Simulation summary

Task: estimate the DFT (LDA) result for the point defect Mg_{Ag} (next to 12 Ag) in cubic LiAg7 [Fm-3m] (1 out of 28).
Answer: a 7.963 Å, mean distance between the dopant and its 12 nearest neighbours 2.814 Å and lattice volume change on a per-atom basis 0.020 %

Q: What does DFT-PBE give for the point defect N_{O} (6-fold site) in tetragonal Sr2HfTiO6 [I4/m] (1 out of 18)?
A: The a is 5.672 Å, the unit cell dimension c is 8.172 Å, the mean distance between the dopant and its 2 nearest neighbours is 2.059 Å and the lattice volume change on a per-atom basis is 0.685 %.

Task: estimate the DFT-PBEsol result for In substituting for Si in TiPtSi [Pnma] (1 in 8).
Answer: a 6.333 Å, lattice constant b 3.822 Å, unit cell dimension c 7.413 Å, mean distance between the dopant and its 9 nearest neighbours 2.709 Å and lattice volume change on a per-atom basis 2.827 %

Q: What does DFT-PBE give for hexagonal CeAuSn [P63mc]?
A: The a is 4.800 Å and the unit cell dimension c is 7.642 Å.
In the lab, it shows a = 4.727, c = 7.716 Å (diffraction).

Task: estimate the PBE+D3(BJ) result for tetragonal Sr2CuO2Br2 [I4/mmm].
Answer: a 3.991 Å and unit cell dimension c 17.11 Å
In the lab, it shows a = 3.991, c = 17.136 Å (single crystal, single-crystal X-ray diffraction).

Q: What does DFT (LDA) give for O substituting for N (site 2 of 4) in Sc2AlInN4 [Pmm2] (1 in 16) (remark: doubtful: the cells may differ in a second way, such as a distortion that only some of them made, so their differences needn't come from the stated change)?
A: The a is 3.100 Å, the lattice constant b is 4.448 Å, the unit cell dimension c is 6.187 Å, the mean distance between the dopant and its 6 nearest neighbours is 2.266 Å and the lattice volume change on a per-atom basis is -0.004 %.

Q: What does DFT-r2SCAN give for the point defect P_{Sn} (site 1 of 2) in hexagonal Sn [P63/mmc] (12.5% P-doped)?
A: The a is 4.621 Å, the unit cell dimension c is 14.45 Å, the mean distance between the dopant and its 4 nearest neighbours is 2.673 Å and the lattice volume change on a per-atom basis is -5.613 %.

Task: estimate the DFT-PBE result for trigonal BaSr2Ti3O9 [P-3m1].
Answer: a 5.609 Å and unit cell dimension c 6.863 Å

Task: estimate the DFT-PBEsol result for the point defect I_{Te} (site 6 of 6) in triclinic MgZn5Te6 [P1] (1 out of 12).
Answer: a 4.405 Å, lattice constant b 7.090 Å, unit cell dimension c 11.47 Å, mean distance between the dopant and its 4 nearest neighbours 2.908 Å and lattice volume change on a per-atom basis 1.670 %

Task: estimate the DFT-PBEsol result for the point defect Co_{Ni} in trigonal Fe2Ni [P-3m1] (1 out of 9).
Answer: a 3.959 Å, unit cell dimension c 2.417 Å, mean distance between the dopant and its 8 nearest neighbours 2.415 Å and lattice volume change on a per-atom basis 0.106 %

Q: What does DFT-PBE give for Au substituting for Ag in Ag [Fm-3m] (6.25% Au)?
A: The a is 4.149 Å, the mean distance between the dopant and its 12 nearest neighbours is 2.934 Å and the lattice volume change on a per-atom basis is 0.026 %.

Task: estimate the DFT-PBEsol result for orthorhombic TiNbGeSi3 [C222].
Answer: a 4.820 Å, lattice constant b 8.654 Å, unit cell dimension c 8.332 Å, mass density 5.689 g/cc, avg. NN distance rNN 2.558 Å and mean bond length at the Nb site for 10-fold coordination 2.705 Å

Q: What does DFT-PBE give for Li4AgCl5 [I4/mmm]?
A: The a is 3.748 Å, the unit cell dimension c is 26.59 Å, the mass density is 2.782 g/cc, the avg. NN distance rNN is 2.539 Å and the separation of the closest pair of atoms is 2.511 Å.

Task: estimate the DFT-PBEsol result for rhombohedral Sc3InN4 [R-3m].
Answer: a 3.203 Å and unit cell dimension c 31.05 Å

Q: What does r2SCAN+D3(BJ) give for monoclinic TaTe2 [C2/m]?
A: The a is 14.80 Å, the lattice constant b is 3.662 Å, the unit cell dimension c is 9.443 Å, the mass density is 9.104 g/cc, the avg. NN distance rNN is 2.736 Å and the conventional unit-cell parameter β is 111.2 deg.
As measured, it has a = 14.76, b = 3.63, c = 9.32 Å (X-ray diffraction at room temperature, on the paper's own axes) and a density of 9.4 g/cm³ (monoclinic, 298 K).

Q: What does PBE+D3(BJ) give for SnSSe [Pmn21]?
A: The a is 3.750 Å, the lattice constant b is 6.477 Å, the unit cell dimension c is 11.87 Å, the mass density is 5.292 g/cc, the avg. NN distance rNN is 2.627 Å and the average layer-to-layer distance is 5.935 Å.